{"compound": "Hg3Zn2SeTe4(010) surface", "space_group": "Imm2, no. 44", "system": "8.9-Å-thick slab", "method": "HSE06", "calculated E_gap [eV]": 1.44}
{"compound": "In2Sn7", "space_group": "P-31m", "system": "(10-10) surface, 19.7 Å film", "method": "BEEF-vdW", "calculated E_gap [eV]": 0.00}
{"compound": "Hf5RuRh4", "system": "(110) film, t ≈ 9 Å, outermost Rh atoms replaced with Co", "method": "HSE06", "calculated E_gap [eV]": 0.00}
{"compound": "CaScZnGa", "system": "(110) film, thickness ≈ 7 Å", "method": "r2SCAN", "calculated E_gap [eV]": 0.00}
{"compound": "Ti6CO2(001) surface", "space_group": "Pnnm, no. 58", "system": "4.4-Å-thick slab", "method": "PBEsol+DMFT", "calculated E_gap [eV]": 0.00}
{"compound": "Zr3NbN4", "space_group": "R-3m, no. 166", "method": "PBEsol", "calculated E_gap [eV]": 0.00}
{"compound": "Nb3W4(0001) surface", "space_group": "R-3m, no. 166", "system": "12.9-Å-thick slab", "method": "mBEEF", "calculated E_gap [eV]": 0.00}
{"compound": "CaRhSn2", "system": "(001) film, t ≈ 15 Å, outermost Sn atoms replaced with Ga", "method": "SCAN+rVV10", "calculated E_gap [eV]": 0.00}
{"compound": "Ti4Mo(001) surface", "space_group": "P2_1/m, no. 11", "system": "8.0-Å-thick slab", "method": "HISS", "calculated E_gap [eV]": 0.00}
{"compound": "SiC", "space_group": "Amm2, no. 38", "method": "HISS", "calculated E_gap [eV]": 1.52, "lab value": "SiC (4H, P63mc): band gap 3.26 eV (below 5 K)"}
{"compound": "Hf2GaN(10-10) surface", "space_group": "P6_3/mmc, no. 194", "system": "5.5-Å-thick slab", "method": "r2SCAN+SOC", "calculated E_gap [eV]": 0.00}
{"compound": "SrCuO4(001) surface", "space_group": "P-1, no. 2", "system": "12.2-Å-thick slab", "method": "HSE06", "calculated E_gap [eV]": 0.00}
{"compound": "Rb2TlAs", "space_group": "Amm2, no. 38", "method": "PBEsol", "calculated E_gap [eV]": 0.27}
{"compound": "Zr6NO2", "space_group": "Pnnm", "method": "HSE06", "calculated E_gap [eV]": 0.00}
{"compound": "Ta2Nb(100) surface", "space_group": "I4/mmm, no. 139", "system": "9.8-Å-thick slab", "method": "PBEsol", "calculated E_gap [eV]": 0.00}
{"compound": "CuBSSe(010) surface", "space_group": "Cc, no. 9", "system": "3.6-Å-thick slab", "method": "PBEsol+D3(BJ)", "calculated E_gap [eV]": 1.72}
{"compound": "BaNiSb", "space_group": "P213", "system": "(110) surface, 9.7 Å film", "method": "HSEsol", "calculated E_gap [eV]": 0.00}
{"compound": "HfSn2Se6", "space_group": "P-31m, no. 162", "method": "mTASK", "calculated E_gap [eV]": 1.16}
{"compound": "Ir3RhAl4(100) surface", "space_group": "I4/mmm, no. 139", "system": "8.4-Å-thick slab", "method": "HSE12", "calculated E_gap [eV]": 0.00}
{"compound": "V5Ru", "space_group": "Cmmm", "method": "LAK", "calculated E_gap [eV]": 0.00}
{"compound": "AgSbTe2(010) surface", "space_group": "C2/m, no. 12", "system": "4.3-Å-thick slab", "method": "HSE06", "calculated E_gap [eV]": 1.21, "lab value": "bulk AgSbTe2 (alloy, Fm-3m): band gap 0.38 eV (infrared diffuse reflectance edge)"}
{"compound": "AlGaGeO5", "space_group": "Cmc2_1, no. 36", "method": "TM", "calculated E_gap [eV]": 3.64}
{"compound": "Sc4NiCu3", "space_group": "P4/mmm, no. 123", "method": "PBEsol", "calculated E_gap [eV]": 0.00}
{"compound": "IrN2", "space_group": "P2_1/c, no. 14", "method": "AM05", "calculated E_gap [eV]": 0.33}
{"compound": "Pd2NiAu(10-10) surface", "space_group": "R-3m, no. 166", "system": "7.9-Å-thick slab", "method": "HISS", "calculated E_gap [eV]": 0.00}
{"compound": "PdAgZnIn(110) surface", "space_group": "F-43m, no. 216", "system": "6.8-Å-thick slab", "method": "GAM", "calculated E_gap [eV]": 0.00}
{"compound": "BaMg3Ga2(100) surface", "space_group": "C2/m, no. 12", "system": "7.7-Å-thick slab", "method": "HSE06", "calculated E_gap [eV]": 0.00}
{"compound": "Mg2NbSb3", "space_group": "Cmcm, no. 63", "method": "TASK", "calculated E_gap [eV]": 0.00}
{"compound": "CdClI", "space_group": "P2_1/m, no. 11", "system": "sheet, thickness 1 layer", "method": "r2SCAN+D3(BJ)+SOC", "calculated E_gap [eV]": 3.29}
{"compound": "Hf4Ni4Bi3Sb", "space_group": "Fmm2", "method": "HSEsol", "calculated E_gap [eV]": 0.00}
{"compound": "Cr4Al", "system": "(110) film, about 9 Å thick ({310} on the underlying cubic axes)", "method": "PBEsol", "calculated E_gap [eV]": 0.00}
{"compound": "Fr2SnI4", "system": "(100) film, about 12 Å thick (on the ordered crystal's own axes), with Br for the outermost I", "method": "PBEsol", "calculated E_gap [eV]": 1.54}